DFT results

compound; space group; case; method; remark; result; expt.
CaPd4Bi2(1 0 0) slab; #136; film 8.0 angstroms in thickness; MACE-MPA-0 (machine-learned potential); -; surface formation energy 0.69 J m-2; -
Ga6Al2NP7; #6; neutral Al-on-P antisite defect (site 3 of 7), 32 atoms per supercell; DFT-HSE06; -; calculated energy gap between occupied and unoccupied states 0.116 eV; -
In7AlPSb7; Pm; Hg substituting for In (site 6 of 7), 14.3% Hg; DFT-PBEsol; -; density of states within about 0.4 eV of the Fermi energy 0.388 states/eV per atom; -
K2AuAgO4(0 1 0) slab; #38; film 8.6 angstroms in thickness; DFT-PBEsol; -; electron affinity (EA) 3.54 eV; -
ordered Hf0.5Ti0.5Se2; #10; vanadium at the Ti position, site fraction 1/4; DFT-r2SCAN; doubtful: it includes the strain energy of another functional's geometry; substitution energy 1.67 eV; -
Cu3Au-type NbIr3(3 1 1) slab; -; film 5.9 angstroms in thickness; DFT-HSE06; -; work function φ 4.51 eV; -
BeCdSSe; P3m1; (11-20) surface, 5.7 Å film; r²SCAN+rVV10; -; electron affinity (EA) 3.49 eV; -
WMo2O8; #164; two-dimensional crystal, number of layers: 1; PBEsol+DMFT; -; calculated E_g 0.00 eV; -
Tl3SeF; P21/m; -; DFT-PBEsol; -; volume 27.1 Å³ per atom; -
ordered Al0.375In0.625P; #12; -; PET-OMat-S (machine-learned potential); -; "Hill-averaged shear modulus G_H 20.21 GPa; E_VRH 54.93 GPa; maximum zone-centre phonon frequency ω_max of the modelled cell 336.5 1/cm; Hill-averaged Poisson ratio 0.359; aggregate compressional wave velocity V_P 4.424 km s⁻¹; transverse elastic wave velocity in the polycrystal 2.077 km s⁻¹"; -
ordered ScSe0.8S0.2; #87; neutral S-on-Se antisite defect, 30 atoms per supercell; DFT (LDA); doubtful: the average over energy may be far from the value at the Fermi level itself, and can even change the other way; density of states within about 0.4 eV of the Fermi energy 0.539 states/eV per atom; -
Sc3Se2S; Immm; (001) surface, 11.4 Å film; MS-B86bl; -; work function φ 2.88 eV; -
RbZnI3(0 0 1) slab; #12; film 5.8 angstroms in thickness; SevenNet-0+D3(BJ) (machine-learned potential); -; surface formation energy 0.12 J m-2; -
Ag3In; #59; -; DFT-PBEsol; -; volume 17.7 Å³ per atom; Ag3In (Pm-3m): volume 17.79 Å³/atom (diffraction)
Sr2AgAl(0 1 0) slab; #11; film 4.7 angstroms in thickness; DFT (LDA); -; density of states within about 0.2 eV of the Fermi energy 0.935 states/eV per atom; -
AsP; #156; two-dimensional crystal, number of layers: 1; HSE06+BSE; -; "binding energy of the lowest Q = 0 exciton 0.674 eV; energy of the first bright exciton 2.149 eV"; -
PdNi4S8; F-43m; (001) surface, 14.2 Å film; r²SCAN+rVV10; -; surface formation energy 0.61 J m-2; -
ZrV2N4; Cmcm; -; SOGGA; doubtful: it includes the strain energy of another functional's geometry; formation energy per atom -1.27 eV/atom; -
Ti3MoGa2; #65; -; SevenNet-0 (machine-learned potential); -; volume 16.0 Å³ per atom; -
Au8In; #12; -; DFT-HSE06; -; calculated E_g 0.00 eV; -
Mg2LaAg; #216; neutral Mg-on-La antisite defect, 64 atoms per supercell; DFT-PBEsol; -; density of states within about 0.4 eV of the Fermi energy 0.640 states/eV per atom; -
CoPt2Ni2(11-20) slab; #160; film 5.3 angstroms in thickness; DFT-PBEsol; -; "density of states within about 0.2 eV of the Fermi energy 1.524 states/eV per atom; spin polarisation in the vicinity of the Fermi level -65.28 %; maximum spin magnetic moment on a single atom 2.034 Bohr magnetons"; -
Pb3SnSe4; #65; -; HSE12; -; "calculated max. energy gap near E_F 0.361 eV; calculated energy gap between occupied and unoccupied states 0.361 eV"; -
YNi4In; F-43m; neutral Y-on-In antisite, 24-atom cell, from the pure elements; DFT-r2SCAN; -; E_form -0.08 eV; -